First-principles data

Crystal & Symmetry & Case & Theory & Calculated direct gap E$_g$,dir [eV] & observed \\
\hline
tetragonal ordered In$_{0.5}$Al$_{0.5}$P & P$\bar{4}$m2 & - & PBE0@PBE & 3.158 & In0.5Al0.5P (alloy, F-43m): smallest direct gap = 2.61 eV (film, 6e+17 carriers per cm³, p-type cladding layer in laser structure, photoreflectance) \\
trigonal B$_2$AsSb & P3m1 & - & GW (G0W0 from PBEsol) & 1.666 & - \\
Al3As2Sb & P3m1 & - & PBE & 0.621 & - \\
orthorhombic ordered Hf$_{0.25}$Ti$_{0.75}$O$_2$ & Pmmm & - & GFN1-xTB (tight binding) & 1.310 & - \\
rhombohedral ordered Ge$_{0.5}$Si$_{0.5}$O$_2$ & R$\bar{3}$m & - & r2SCAN & 4.383 & - \\
trigonal ZrSe$_2$ & P$\bar{3}$m1 & - & HSE06 & 1.646 & smallest direct gap = 1.61 eV \\
orthorhombic ordered InP$_{0.75}$As$_{0.25}$ & Amm2 & - & HSE06@PBE & 1.023 & - \\
Y6ScGaN8 & P2/m & -2.4% biaxial strain in the (001) plane & PBEsol & 0.161 & - \\